ordered InP0.75As0.25 in Cm; rSCAN; reciprocal of the direction-averaged inverse hole effective mass 0.161 m0
MnI2, sheet, +2% uniaxial strain along a shortest lattice vector; PBEsol; largest single-site spin moment (m_max) 4.302 μB; E_strained − E_unstrained 1.691 meV per atom; uniaxial membrane stress (negative in compression) 0.580 N/m
Li2MnFeO4 in P2; PBEsol; formation energy per atom -1.76 eV/atom
ordered Hg0.5Zn0.5Se0.5Te0.5 in R3m, -1% [11-20] uniaxial strain; Stillinger-Weber (force field) (remark: without LO-TO splitting); highest phonon wavenumber at q = 0 (without LO–TO splitting) 292 cm-1
SiSn in Fm-3m; revPBE (remark: without LO-TO splitting); highest phonon wavenumber at q = 0 (without LO–TO splitting) 175 cm-1
ZrOS in P213; SevenNet-l3i5 (machine-learned potential); volume per atom 16.0 Å3/atom [observed: volume = 15.40 Å³/atom (diffraction)]
W4Cr in R-3m; PBEsol; near-Fermi-level density of states (DOS, window half-width ≈ 0.2 eV) 0.548 states/eV per atom
NbMoRuCo in Pmmm, +1.2% biaxial strain in the (001) plane; MACE-MPA-0 (machine-learned potential); volume per atom 14.7 Å3/atom
ordered AlSb0.75P0.25 in P-43m; HSE06@PBE; calculated band-gap energy 1.45 eV
β-tridymite SiO2 in P63/mmc, (0001) biaxial strain, ε = +1%; Vashishta (force field); volume per atom 17.4 Å3/atom [observed: unstrained SiO2 (P63/mmc): volume = 15.23 Å³/atom (diffraction)]
Ni7Si4 in P-6m2, (0001) biaxial strain, ε = -1.5%; PBEsol; strain component in the direction normal to (0001) 1.041 %
ordered CsCuCl1.5Br1.5 in Cm, +1.6% strain along the [010] axis, no transverse cell relaxation; LDA; magnetic moment 0.00 μB per atom
Sc4GeAlC2 in P-6m2, +3% uniaxial strain along [0001]; r2SCAN; near-Fermi-level density of states (DOS, window half-width ≈ 0.2 eV) 0.338 states/eV per atom
WMoCSi in P3m1; PET-MAD-S 1.6 (machine-learned potential); formation energy per atom -0.14 eV/atom
ilmenite-type MgSnO3 in R-3, under 2.5 GPa; MACE-MPA-0 (machine-learned potential); volume per atom 11.5 Å3/atom
WPI in P-6m2; PBE+D3(BJ); volumetric mass density 9.607 g/cc; average distance from each atom to its closest neighbor 2.621 Å; unit cell dimension a 3.342 Å; c-axis lattice parameter 12.22 Å; ⟨dNN⟩ (I site, 3-fold coordination) 2.804 Å